First-principles data

Within GW (G0W0 from r2SCAN), TaNbV2O10 [Amm2] is found to have a computed smallest direct gap of 3.204 eV.

Within GLLB-SC, zincblende CdSe [F-43m] (-2.4% uniaxial strain along [111], other dimensions held) is found to have a computed band gap of 1.35 eV. In the lab, unstrained CdSe (sphalerite, F-43m) shows a band gap of 1.7 eV (300 K, direct).

Within LDA, TaGeAs [I4mm] is found to have a bulk modulus of 165 GPa.

Al3BN3P [P3m1] was studied in PBEsol, where its volume equals 10.9 Å³/atom.

InGa2AlAs4 [Pmm2] was studied in HSE06 (remark: without LO-TO splitting), where its highest zone-center phonon frequency equals 375 cm-1.

ZrWGeS6 [P3m1] was studied in TPSS (remark: doubtful: it includes the strain energy of another functional's geometry), where its formation energy equals -0.70 eV/atom.

Within PBEsol, ordered Cd0.25Zn0.75Te [R3m] is found to have a volume of 29.4 Å³/atom.

Within GFN1-xTB (tight binding), Be3ZnSe4 [P-43m] is found to have a lowest optical phonon at the zone centre (negative if imaginary) of 112.0 cm⁻¹.

Within HISS, Ta2W2Ir [I4/mmm] is found to have a lowest optical phonon at the zone centre (negative if imaginary) of 106.3 cm⁻¹.

Within rev-vdW-DF2, Al2SSe2 [Imm2] is found to have a formation energy of -0.97 eV/atom.

TiCu4 [I4/m] was studied in PET-MAD-S 1.6 (machine-learned potential), where its lowest optical phonon at the zone centre (negative if imaginary) equals 162.0 cm⁻¹.

Within N12, Ag2ZnZrTe4 [I-4] is found to have a computed band gap of 0.78 eV.

InAl3P2As2 [Cmm2] (on the lattice of InAl3P2Sb2) was studied in r²SCAN, where its mean distance to the nearest neighbour equals 2.534 Å and its mean distance from the As site to its 4 nearest neighbours equals 2.592 Å.

Ag3AuSe2 [R-3m] was studied in LAK, where its volume equals 30.9 Å³/atom. Measurements on Ag3AuSe2 (I4132) find a volume of 20.62 Å³/atom (diffraction).

BaIrH6 [R-3m] was studied in PBEsol, where its volume equals 11.4 Å³/atom.

Within PBEsol, TiCr2 [Fd-3m] (+1.12% shear strain between [001] and [110]) (remark: without LO-TO splitting) is found to have a highest zone-center phonon frequency of 424 cm-1.

Hg2Zn6S5Se3 [P3m1] was studied in r²SCAN, where its density equals 5.562 g/cm³, its mean distance to the nearest neighbour equals 2.393 Å, its lattice constant a equals 3.953 Å, its lattice constant c equals 26.27 Å and its mean distance from the Hg site to its 4 nearest neighbours equals 2.584 Å.

KTlS3 [Cmc21] was studied in LDA, where its volume equals 23.7 Å³/atom.

Within r²SCAN, Na2AlGaTe4 [I-42m] is found to have a hole mass (harmonic mean over directions) of 0.513 m_e.

Within PBEsol, Be3ZnSeTe3 [Pm] is found to have a volume of 22.1 Å³/atom.

Within HSE06@PBE, NaP3 [R-3m] is found to have a computed smallest direct gap of 1.265 eV.

Within HSE06, ZrTiGe2O8 [Immm] (at 5 GPa) is found to have a computed band gap of 3.22 eV.

Within r²SCAN, Cd4HgSSe4 [R3m] is found to have a mean electron effective mass of 0.06 m_e.

Within HSE06, LiO [P-62m] is found to have a computed smallest direct gap of 5.202 eV. Measurements on LiO (P63/mmc) find an optical gap of 3.0 eV (powder, 295 K, UV/Vis diffuse reflectance).

Within PET-OMat-S (machine-learned potential), Pb2MgSn2S5 [R-3m] is found to have a volume of 24.4 Å³/atom.

Within N12, ordered Hf0.5Zr0.5Au4 [P4/m] is found to have a volume of 17.7 Å³/atom.

Within PBEsol, Au2InAlS2Se2 [P1] is found to have a shear modulus (Hill average) of 14.69 GPa, a Young's modulus (Hill average) of 38.51 GPa, a Poisson's ratio (Hill average) of 0.311, a longitudinal speed of sound in a polycrystal of 2.805 km/s and a transverse speed of sound in a polycrystal of 1.470 km/s.

ordered InP0.8Sb0.2 [Cm] was studied in PBEsol, where its lowest optical phonon at the zone centre (negative if imaginary) equals 39.79 cm⁻¹.

Hf2WCu [P4/mmm] was studied in PET-OMAD-S (machine-learned potential), where its bulk modulus equals 137 GPa.

Within WC, Ga2AlNP2 [P3m1] (+2% biaxial strain in the (0001) plane) is found to have a computed band gap of 0.00 eV.

Nb3WS8 [R3m] was studied in rVV10, where its density of states within about 0.4 eV of the Fermi level equals 0.623 states/eV per atom, its shear modulus (Hill average) equals 29.83 GPa, its Young's modulus (Hill average) equals 75.63 GPa, its elastic constant C11 equals 185.8 GPa, its elastic constant C12 equals 57.87 GPa and its elastic constant C13 equals 11.63 GPa.

GeSi6C [R3m] (at 10 GPa) was studied in r²SCAN, where its lowest optical phonon at the zone centre (negative if imaginary) equals 82.17 cm⁻¹.